{"formula": "Cs3H2F", "sg": "Immm", "case": "+0.75% biaxial strain in the (001) plane", "xc": "r2SCAN meta-GGA", "volume [Å³/atom]": 30.5}
{"formula": "ordered Mg0.75Zn0.25O", "sg": "Pm", "xc": "BLYP", "volume [Å³/atom]": 12.7}
{"formula": "Au2In2Sb", "sg": "P-3m1", "xc": "BEEF-vdW", "volume [Å³/atom]": 26.1}
{"formula": "Zr3PdPt2Zn3In3", "sg": "Imm2", "case": "at 5 GPa", "xc": "r2SCAN meta-GGA", "volume [Å³/atom]": 17.3}
{"formula": "MgSc3Pd2", "sg": "P4/mmm", "xc": "r²SCAN+SOC", "volume [Å³/atom]": 19.5}
{"formula": "ZnSiAs2", "sg": "R3m", "xc": "CHGNet 0.3.0 (machine-learned potential)", "volume [Å³/atom]": 22.5}
{"formula": "KH", "sg": "P63/mmc", "measured": "KH (Fm-3m): volume = 23.15 Å³/atom (diffraction)", "xc": "DFT-LDA", "volume [Å³/atom]": 20.4}
{"formula": "AgAl2B6", "sg": "P6/mmm", "xc": "PET-OMat-S (machine-learned potential)", "volume [Å³/atom]": 9.2}